First-principles data

Within r2SCAN + Boltzmann transport with a constant mean free path, Pd5In3 [Pbam] (r2SCAN structure, axes c < a < b) (remark: this method missed its lab check; the mean Hall coefficient's sign depends on the scattering that is assumed) is found to have an ordinary Hall coefficient R0 at 295 K in a weak field parallel to a (negative for electron-like carriers) of -2.32 ×10⁻¹⁰ m³/C, a low-field ordinary Hall constant at 295 K for a field applied along the b direction (positive if hole-like) of -3.81 ×10⁻¹⁰ m³/C, an ordinary weak-field Hall coefficient at 295 K with the field along the c axis (negative for electron-like carriers) of -0.818 ×10⁻¹⁰ m³/C and a direction-averaged ordinary low-field Hall coefficient RH at 295 K (negative for electrons) of -2.32 ×10⁻¹⁰ m³/C.
An In atom (bonded to 6 O at 2.14 to 2.32 Å) in amorphous indium zinc oxide with an atomic In:Zn ratio of 1:1 (pristine, quenched model 3) was studied in HSE06 on r2SCAN geometries (remark: such values missed their lab check, which had only other elements; a learned potential made the glass), where its ¹¹⁵In quadrupolar coupling constant C_Q equals -108 MHz.
Within ωB97M-V/SMD//B3LYP-D4, the aqueous hydrolysis of the Si-N bond of Si(OH)3-NHSiH3 (Si3N4 cluster model) assisted by F⁻ (explicit solvation by 3 extra waters, 1 molar etchant, direct channel, not via an adduct) (remark: this method missed its lab check; ωB97M-V's Si-N barriers are far below those from measured etch rates) is found to have a Gibbs free energy barrier at 25 °C (largest rise from the reactants or any preceding minimum) of 75.1 kJ/mol, a log10(k_Eyring/s⁻¹) per bond at 25 °C with 1 mol/L etchant of -0.4 and a log k2 (Eyring, per bond, k2 in M⁻¹ s⁻¹, 25 °C, infinite dilution) of -0.4.
A Ga atom (bonded to 4 O; 3.91 Å from the defect) at an O vacancy (charge +2; the missing O was bonded to 2 In and 2 Zn; nearest metals Zn at 2.2 Å, In at 2.3 Å, In at 2.4 Å, Zn at 2.5 Å and Zn at 3.4 Å) in InGaZnO4 in the amorphous state was studied in r2SCAN (remark: such values missed their lab check; a learned potential made the glass), where its ⁷¹Ga quadrupole coupling constant (C_Q) equals 19.1 MHz and its EFG asymmetry parameter η equals 0.45.
Within r2SCAN ΔSCF on r2SCAN+rVV10 geometries, a Cl atom (in ClIn; bonded to In) of reacted InCl3 (split into ClIn (on Ru) and 2 × Cl (on Ru)) on bare Ru(0001) (coverage 0.99 per nm²) (remark: not checked against measurements; other products may be lower; a charge-transfer final state, so the main line may lie higher) is found to have a Cl 2p3/2 BE shift (after adding the work function of the surface without adsorbates, reference: Cl attached to In in InCl3 vapor) of -2.87 eV and a Cl 2p3/2 BE shift due to final-state effects, referenced to Cl bound to In in InCl3 vapor (WF of the adsorbate-free surface added to the BE) of -2.13 eV.
Within RPBE, off-center B on Ni's site in Ni2Si [Pnma] (the 4c Ni site whose nearest neighbor is Si at 2.32 Å) (remark: not checked against measurements) is found to have a relative formation energy of B (most stable site = 0) under extreme Ni-rich conditions, at which a native defect forms at no energy cost of 2.75 eV, a relative formation energy of B (most stable site = 0) under extreme Si-rich conditions, at which a native defect forms at no energy cost of 0.08 eV and a formation energy above that of the most favorable B site, for chemical potentials at the middle of their allowed range of 1.21 eV.
the gas-phase dissociative electron attachment e⁻ + NMe2Pr → nPr + NMe2⁻ (parent molecule: N,N-dimethylpropylamine) was studied in r2SCAN-D4//ωB97X-D3(BJ) (remark: not checked against measurements), where its Eth (thermochemical, 0 K) equals 2.46 eV.
the reaction Rh(CO)* → Rh* + CO* on Rh(111) precovered with 7.9 O per nm² (1.01 nm² cell) was studied in harmonic transition-state theory on rev-vdW-DF2 (remark: this method missed its lab check on clean surfaces' barriers; the layer rearranges into a higher form than its reference, and a lower one may exist; the search may have missed a lower arrangement of the layer), where its log10 of the rate constant of the forward reaction in s⁻¹ at 200 °C equals 5.2, its log10 of the rate constant of the forward reaction in s⁻¹ at 300 °C equals 6.5, its log10 of the rate constant of the forward reaction in s⁻¹ at 400 °C equals 7.5 and its 300 °C reverse rate constant per site at unit coverages, log10(k/s⁻¹) equals 6.0.
Within r2SCAN, H interstitial near the amorphous Al2O3/amorphous InGaZn4O7 interface (depth of 2.2 Å in amorphous InGaZn4O7 from interface 1, 1 O neighbor(s) in charge state +1, 2 Ga neighbor(s) in charge state -1) (remark: one site in one model; a metastable level in HSE06; the glass itself may hold the carrier; the same calculation in HSE06 missed its lab check) is found to have a 0/-1 trap level above the valence band edge of amorphous InGaZn4O7 of 0.91 eV.
Within r2SCAN on r2SCAN+rVV10 geometries, a C atom (bonded to 2 O and C, and to Si of the surface) of intact adsorbed EtCOOH on pristine (010) facet of Pnma NiSi (smallest lattice constant b) (adsorbed at a surface density of 0.89 × 10¹⁴ per cm²) (remark: the thin slab distorts; the surface is metastable, as it has a lower form; at best metastable, as a reacted form is lower; a bond of the surface opens) is found to have a ground-state QTAIM charge of C of 0.41 e, a C Bader charge (core-hole state, incl. hole charge) of -0.28 e and an adsorbate Bader electron gain in the core-hole state (overstates charge transfer) of 0.54.
Within DD-RSH-CAM, Rh on the Si site (Rh_{Si}) in ordered Ge0.25Si0.75 [P-4m2, tetragonal] (at the 1c lattice site of an ordered alloy, surrounded by 4 silicon atoms averaging 2.36 Å from the site) is found to have a minimum Rh–Si interatomic distance in charge state +1 of 2.30 angstrom, a Rh off-site displacement, q = +1 of 0.08 angstrom, a minimum Rh–Si interatomic distance in charge state 0 of 2.29 angstrom, a Rh off-site displacement, q = 0 of 0.11 angstrom, a minimum Rh–Si interatomic distance in charge state -1 of 2.27 angstrom and a Rh off-site displacement, q = -1 of 0.29 angstrom.
An H atom (neighbours Ga at 1.60 Å (which has 3 O), In at 1.92 Å (5 O); nearest O at 2.43 and 2.50 Å) at an O vacancy holding one H (charge +1; as H on metal; the missing O was bonded to 2 In, 1 Ga and 1 Zn; nearest metals Ga at 1.8 Å, In at 2.1 Å, Zn at 2.5 Å, In at 2.5 Å and In at 3.6 Å) in a-InGaZnO (In:Ga:Zn = 2:3:1) was studied in LAK on r2SCAN geometries (remark: such values missed their lab check, which had only other elements; a learned potential made the glass), where its ²H NMR quadrupolar coupling parameter C_Q equals 0.103 MHz and its EFG asymmetry parameter η equals 0.09.
Sn at the coincidence interface of Mo(001) with TiN(001) (one solute atom per 0.79 nm², matched at 8:9 surface cells, rotated by 45°, TiN strained by -0.7% and -0.7%) was studied in PBEsol (remark: the same calculation in r2SCAN missed its lab check; an idealized interface, with no sites tried inside the TiN), where its Rice-Wang change in work of separation per solute atom, solute on the TiN fracture surface (negative if embrittling) equals 1.36 eV.
Within rev-vdW-DF2, Zr-site Hf in free-standing 1T-ZrS2 single layer is found to have a stable charge state at midgap Fermi level of 0.00 e.
Within HSE06, antisite N on the Ga sublattice (N_{Ga}) in GaN (gallium nitride) (charge +1, spin 1/2, about C3v symmetry, nucleus: Ga with 4 N at 1.91 to 2.04 Å, 2.91 Å from the atom with the most spin, mean of 3 alike) (remark: the isotropic part lacks core polarization) is found to have a gallium-69 contact hyperfine constant of 60.8 MHz and an anisotropic part (A∥ − a_iso)/2 of the ⁶⁹Ga hyperfine interaction of 8.52 MHz.
the aqueous conversion of [MoO2(C2H3O2)(C2H4O2)(OH)(H2O)] (distorted octahedral, singlet, ligand bound by 2 carboxyl O, protonated at carboxyl O) to [MoO2(C2H3O2)(C2H4O2)(OH)] (octahedral, singlet, ligand bound by 3 carboxyl O, protonated at carboxyl O) (balanced by liquid water; ligand, in any protonation state: acetate) was studied in PBE0-D3(BJ)/SMD//B3LYP-D4 with no outer waters (remark: not checked against measurements), where its Gibbs energy change under standard-state conditions at 25 °C equals -13.5 kJ/mol.
Within PBE0-D3(BJ)/SMD//B3LYP-D4, aqueous-phase In–As bond scission in the InAs cluster model In(OH)2(H2O)-AsH2 by CH3COOH (3 additional explicit water molecules, 1 M etchant, pathway in which the metal first binds the incoming group) (remark: this method missed its lab check; includes the metal's uptake of water; the metal may hold too few waters) is found to have a free energy of the pre-reaction complex with respect to the isolated reactants at 25 °C of -25.7 kJ/mol, a relative Gibbs energy of TS1 (In-O formation, 25 °C, separated reactants taken as zero) of -9.0 kJ/mol, a ΔG of the first intermediate (bond unbroken, new non-aqua ligand on the metal) vs. separated reactants at 25 °C of -35.7 kJ/mol, a free energy of the In–O bond-forming/H-transfer transition state TS2 at 25 °C relative to the reactants at infinite separation of 47.4 kJ/mol, a Gibbs free energy change at 25 °C from the separated reactants to the second intermediate, with the bond intact and a new non-water ligand on the metal center of 10.6 kJ/mol and a Gibbs free energy of TS3 (In-O bond cleavage) relative to the separated reactants at 25 °C of 41.4 kJ/mol.
Within r2SCAN, interstitial hydrogen in amorphous indium gallium zinc oxide (In:Ga:Zn = 1:3:2) (H in a hydroxyl, charge state q = +1, hydroxyl O attached to Ga at 1.84 Å and to In at 2.17 Å, next O 1.62 Å from this H) (remark: a learned potential made the glass; this method's wavenumbers just missed their lab check) is found to have a harmonic O–H stretch wavenumber of 3050 cm⁻¹, a length of the O–H bond of 0.997 angstrom and a Bader net charge on hydrogen of 0.64 e.
Within r2SCAN on r2SCAN+rVV10 geometries, an S atom (in C7H12HfNS; bonded to H and Hf; accepting an H bond from O, donating an H bond to O) of the adsorbed product of the step O-Hf(C5H5)(NMe2)2* + H2S → O-Hf(C5H5)(NMe2)(SH)* + HNMe2 (earlier: HfCp(NMe2)3 binds at O-H and loses NMe2 as HNMe2) on α-cristobalite SiO2(101) with 4.9 single silanols per nm² (coverage 0.61 per nm²) (remark: the product may have lower forms) is found to have a ground-state QTAIM charge of S of -0.55 e, a S Bader charge (core-hole state, incl. hole charge) of -0.33 e and an adsorbate Bader electron gain in the core-hole state (overstates charge transfer) of 0.15.
Within optB88-vdW//r2SCAN+rVV10, the reaction O-H* + butanal → O-(butanal·H)* on amorphous HfO2 with 6.7 OH/nm² (supercell area of 1.19 nm²) (remark: not checked against measurements; includes a surface proton's move; one patch of a glass that a learned potential made; other bonds change too) is found to have an energy of the adsorbed products relative to the separated reactants of -0.62 eV.
Within ωB97M-V//PBE0-D3(BJ), the gas-phase reaction Hf(nPr)Cl3 → HfCl3 + nPr (remark: not checked against measurements) is found to have a reaction enthalpy for bond cleavage at 298 K of 306.4 kJ/mol, a reaction Gibbs free energy at 298 K and 1 bar of 253 kJ/mol, a reaction Gibbs free energy at 500 K and 1 bar of 215 kJ/mol and a reaction Gibbs free energy at 700 K and 1 bar of 177 kJ/mol.
A Ga atom (neighbours O at 1.83, 1.85, 1.86 and 1.88 Å; nearest metal Ga at 2.94 Å; 3.86 Å from the defect) at an O vacancy holding two H (charge +1; as one H on metal and a hydroxyl; the missing O was bonded to 3 Ga; nearest metals Ga at 1.9 Å, Ga at 1.9 Å, Ga at 2.5 Å, Ga at 3.3 Å and Ga at 3.5 Å) in Ga2O3 in the amorphous state was studied in LAK on r2SCAN geometries (remark: a learned potential made the glass; this form is never the stable one in HSE06), where its s-orbital spin population in the atom's PAW sphere equals 0.005 electrons, its l = 1 projected spin population in the atom's PAW augmentation sphere equals 0.004 electrons and its on-site d spin population (PAW sphere) equals 0.001 electrons.
Within B2GP-PLYP-D3(BJ)//ωB97X-D3(BJ), gaseous Zr(OtBu) (name: (tert-butoxo)zirconium) (remark: not checked against measurements; spin-contaminated) is found to have a vertical ionization energy of 5.78 eV, an IE_ad of 5.71 eV, an E(neutral) − E(anion) with both at the neutral equilibrium geometry of 0.08 eV, an electron affinity (adiabatic) of 0.21 eV and an anion vertical detachment energy of 0.38 eV.
Within HSE06, Ti2Rh intermetallic [I4/mmm, tetragonal] (cell and coordinates from the r²SCAN meta-GGA) is found to have an average carrier speed at the Fermi level of 5.85 ×10⁵ m/s.
Within rev-vdW-DF2, Al(N(CH3)2)F2* → Al(N(CH3)2)F* + F* on the Al/Co-terminated CoAl(110) surface (remark: this method missed its lab check; no saddle was found on the path) is found to have a barrier along the proposed path, relative to the adsorbed reactant of 0.66 eV and an apparent activation energy along the proposed path, relative to the reactant in the gas phase of -1.57 eV.
the reaction Mo((CH3)3CN)(N(CH3)2)* → Mo(N(CH3)2)* + (CH3)3CN* on Mo/N-terminated β-Mo2N(001) was studied in harmonic transition-state theory on RPBE//rev-vdW-DF2 (remark: a much lower path may exist; an earlier saddle may be higher), where its 300 °C reverse rate constant per site at unit coverages, log10(k/s⁻¹) equals 7.3.
Within B2GP-PLYP-D3(BJ)//ωB97X-D3(BJ), the EI fragmentation IrBr(CO) + e⁻ → [CO]⁺ + IrBr + 2e⁻ (gas phase) (remark: not checked against measurements) is found to have an Eth (thermochemical, 0 K) of 16.69 eV.
Within CCSD(T)//ωB97X-D3(BJ), the gas-phase dissociation Al(tBu)Cl2 → Al(tBu)Cl + Cl (remark: not checked against measurements) is found to have a bond strength (BDE, 0 K) of 5.05 eV.
Si2H6 adspecies on the Si termination of NbSi2(10-12) was studied in optB88-vdW//rev-vdW-DF2 (remark: the same calculation in rev-vdW-DF2 missed its lab check; some starts fell apart, so it may be short-lived), where its adsorption energy (negative values indicate binding) equals -0.82 eV and its E_f (vs. SiH4(g), H2(g)) equals -0.69 eV.
[Ta(HPO4)(OH)4(H2O)]- in aqueous media (octahedral, singlet, ligand bound by 1 phosphoryl O, protonated at phosphoryl O; ligand, in any protonation state: phosphate) was studied in B3LYP-D4/C-PCM with no outer waters, where its bond length from Ta to the ligand's phosphoryl O equals 2.006 Å, its minimum Ta–OH bond distance equals 1.925 angstrom, its maximum Ta–O bond length to a hydroxide ligand equals 2.007 angstrom and its r(Ta–O_water) equals 2.270 angstrom.
Measurements on BaSi2 (P-3m1) find a = 4.065, c = 5.347 Å (polycrystal, powder XRD). Within r2SCAN, trigonal BaSi2 is found to have an a of 4.058 angstrom and a c of 5.370 angstrom.
Within r2SCAN+rVV10, trichloro(cyclopentadienyl)hafnium adsorbed on TiN(111) terminated by a full O overlayer where the next N plane would sit, with one H per three O (supercell area of 0.93 nm²) is found to have a shortest chlorine–hydrogen distance, from the molecule to the surface of 2.24 angstrom and a net Bader charge of the adsorbed molecule of 0.04 e.